First-principles data

- HfTi4C5(110) surface in C2/m, #12, 8.8-Å-thick slab: DFT-PBEsol work function 3.97 eV
- Mg8PdAu2 in Immm, #71: DFT-r2SCAN density of states N(E) averaged over approximately EF ± 0.4 eV 0.321 states/eV per atom
- MgGa3 in Pm-3m, #221, V_Mg[0], periodic cell with 32 atoms: r²SCAN-L (remark: doubtful) density of states N(E) averaged over approximately EF ± 0.4 eV 0.417 states/eV per atom
- Zr4RhGa(100) surface in I422, #97, 13.3-Å-thick slab: DFT-PBEsol E_surf 2.03 J/m^2
- Ta4Al5(110) surface in I4/mmm, #139, 12.5-Å-thick slab: SevenNet-l3i5 (machine-learned potential) E_surf 2.35 J/m^2
- vacancy-ordered double perovskite Rb2HfCl6(111) surface, 11.7-Å-thick slab: DFT-HSE06 theoretical minimum direct band gap 5.653 eV
- Ba3SiO5 in I4/mcm, #140, Mn_Si, 1/4 substitution: PBEsol+SOC total magnetic moment per cell 3.001 μ_B, maximum site-projected spin moment 2.408 μ_B, maximum absolute local orbital moment 0.006 μ_B
- CsHSe(110) surface in P2_1/m, #11, 10.8-Å-thick slab: N12-SX electron affinity (EA) 1.17 eV
- Ta3Mo2Rh in Cmmm, (010) surface, 13.4 Å film: DFT-PBEsol density of states N(E) averaged over approximately EF ± 0.2 eV 0.850 states/eV per atom
- CsCo2Se2 in I4/mmm, #139, Zn_Co, doped with 10% zinc: PBEsol+SOC density of states N(E) averaged over approximately EF ± 0.4 eV 0.838 states/eV per atom
- Sc6ZrS8 in Fm-3m, #225, Se_S (6-fold site), 1/32 substitution: PET-OMat-S (machine-learned potential) substitutional energy 0.72 eV
- YPtPdIn in P6_3mc, #186, Sr_Y, 1/8 substitution: PET-MAD-S 1.6 (machine-learned potential) substitutional energy 1.30 eV
- TaAs in I4_1md, #109, Pb_As, 1/18 substitution: r²SCAN+rVV10 substitutional energy 3.50 eV
- CaNi2(10-10) surface in P6_3/mmc, #194, 4.3-Å-thick slab: SevenNet-0 (machine-learned potential) E_surf 0.86 J/m^2
- Ge6TeSe5(010) surface in Cm, #8, 17.8-Å-thick slab: LAK (remark: doubtful: it includes the strain energy of another functional's geometry) E_surf 0.25 J/m^2
- Nb2PdPtGe2 in Pmc2_1, #26: DFT-PBEsol enthalpy of formation -0.59 eV per atom
- Zr3CuN in Cmcm, #63: DFT-HSE06 enthalpy of formation -0.91 eV per atom
- Nb3B2 in P4/mbm, Au substituting for Nb (6-fold site), 1 in 18: DFT-HSE06 substitutional energy 4.32 eV
- YNiGa2 in Cmcm, #63: MACE-MPA-0 (machine-learned potential) enthalpy of formation -0.67 eV per atom
- Cu12Al3Sn in P-6m2, #187: DFT-PBEsol (remark: doubtful) excess enthalpy over a mechanical mixture of P63/mmc Cu3Sn and P63/mmc Cu3Al 13.86 meV per atom
- LiH3N3C3O3Cl in R3m: DFT-HSE06 lattice parameter a 7.713 Å, length of lattice vector c 10.07 Å; vs experiment: a = 7.708, c = 9.448 Å (synchrotron powder X-ray diffraction)
- MnIn2SnO6 in R-3, #148, Cu_i[0], 30-atom supercell, elemental reference states: DFT-r2SCAN (remark: not the ground state) formation energy E_f 2.37 eV
- Zr2Te5S in Pm, #6: HSE06+D3(BJ) theoretical Eg 0.00 eV
- TiNb3S6 in P6_322, #182: DFT-PBEsol density of states N(E) averaged over approximately EF ± 0.4 eV 0.308 states/eV per atom, spin polarization P close to the Fermi level 71.02 %, maximum site-projected spin moment 0.721 μ_B
- L10 AuCu, Ag_Au, doped with 12.5% silver: r²SCAN+SOC density of states N(E) averaged over approximately EF ± 0.4 eV 0.280 states/eV per atom
- Ag3Cu4 in R3: SCAN+rVV10 (remark: doubtful: it includes the strain energy of another functional's geometry) enthalpy of formation 0.11 eV per atom
- Au2HgSiSSe3 in Cm, #8: DFT-PBEsol avg. distance from Se to its 4 NNs 2.610 Å
- Pb6Te3SeS2 in Pmmm, #47: r²SCAN+rVV10 volume per atom 30.7 Å3/atom
- Y2Pt2Sn in P4/mbm, #127: r²SCAN+SOC volume per atom 21.9 Å3/atom
- V2PdAg in C2/m: DFT (LDA) density of states N(E) averaged over approximately EF ± 0.4 eV 1.149 states/eV per atom
- ZrTa7C4 in P3m1, #156: DFT-r2SCAN ρ 13.74 g/cm3, average nearest-neighbor distance 2.201 Å, lattice parameter a 6.265 Å, length of lattice vector c 4.997 Å, avg. distance from Zr to its 3 NNs 2.281 Å, avg. distance from Ta to its 3 NNs 2.196 Å
- Mg2InN in P6_3/mmc, #194: DFT-PBEsol volume per atom 16.9 Å3/atom